First-principles data

Formula & Symmetry & System & Functional & Remark & Result & measured \\
\hline
8H-SiC & P63mc & Nb substituting for Si (site 2 of 4), 4.17% Nb & DFT (r2SCAN) & - & cell length a 3.093 Å; unit-cell edge length c 20.27 Å; ⟨d⟩ from the doped site to its 4 NNs 2.049 Å; relative variation of the volume per atom 1.634 % & - \\
trigonal molybdenum carbide (Mo2C) & #162 & Au replacing Mo (AuMo), 16.7% Au-doped & DFT (r2SCAN) & - & cell length a 5.211 Å; unit-cell edge length c 4.867 Å; ⟨d⟩ from the doped site to its 3 NNs 2.409 Å; relative variation of the volume per atom 3.280 % & - \\
monoclinic vanadium nickel silicide (V2NiSi2) & #12 & - & DFT (r2SCAN) & - & cell length a 9.256 Å; cell length b 3.543 Å; unit-cell edge length c 8.663 Å; ρ 5.743 g/cm³; nearest-neighbor distance averaged over all atoms 2.295 Å; interaxial angle β in the conventional cell 118.1 degrees & - \\
orthorhombic perovskite CrO3Sc & - & - & DFT (r2SCAN) & not the ground state & cell length a 5.359 Å; cell length b 7.400 Å; unit-cell edge length c 5.019 Å & a = 5.361, b = 7.385, c = 5.03 Å (1.5 K, neutron powder diffraction, on the paper's own axes) \\
trigonal C4MoNbSi2 & #156 & - & DFT (r2SCAN) & - & cell length a 3.162 Å; unit-cell edge length c 11.07 Å & - \\
sodalite-type Al6Ca4O13 & - & Ni replacing Al (NiAl), substituted fraction x = 1/12 & hybrid DFT (HSE06) & - & cell length a 8.813 Å; ⟨d⟩ from the doped site to its 4 NNs 1.830 Å; relative variation of the volume per atom 0.492 % & - \\
HgZn2S2Te & P3m1 & Se substituting for S (site 2 of 4), 6.25% Se & DFT (r2SCAN) & doubtful: a reported test of magnetic order or of stability may not show what is said of it & cell length a 4.073 Å; unit-cell edge length c 20.33 Å; ⟨d⟩ from the doped site to its 4 NNs 2.595 Å; relative variation of the volume per atom -0.606 % & - \\
hexagonal GeSb3Zr5 & #193 & Si replacing Sb (SiSb), substituted fraction x = 1/12 & DFT (r2SCAN) & - & cell length a 8.630 Å; unit-cell edge length c 5.851 Å; ⟨d⟩ from the doped site to its 13 NNs 3.152 Å; relative variation of the volume per atom -1.016 % & - \\
NaAg2BiBr6 & R3 & Ca substituting for Na, 1 in 4 & DFT (r2SCAN) & - & cell length a 7.288 Å; unit-cell edge length c 19.84 Å; ⟨d⟩ from the doped site to its 6 NNs 2.910 Å; relative variation of the volume per atom 0.810 % & - \\
trigonal C2SiZr & #156 & Ta replacing Zr (TaZr) (site 4 of 4), 25% Ta-doped & DFT-PBEsol & - & cell length a 3.276 Å; unit-cell edge length c 22.22 Å; ⟨d⟩ from the doped site to its 4 NNs 2.072 Å; relative variation of the volume per atom -1.960 % & - \\
chalcopyrite As2GeZn & - & Ti replacing Ge (TiGe), substituted fraction x = 1/10 & hybrid DFT (HSE06) & - & cell length a 5.702 Å; unit-cell edge length c 11.25 Å; ⟨d⟩ from the doped site to its 4 NNs 2.464 Å; relative variation of the volume per atom 0.347 % & - \\
monoclinic Pb6S2Se3Te & #6 & - & DFT (r2SCAN) & - & cell length a 7.552 Å; cell length b 4.362 Å; unit-cell edge length c 10.68 Å & - \\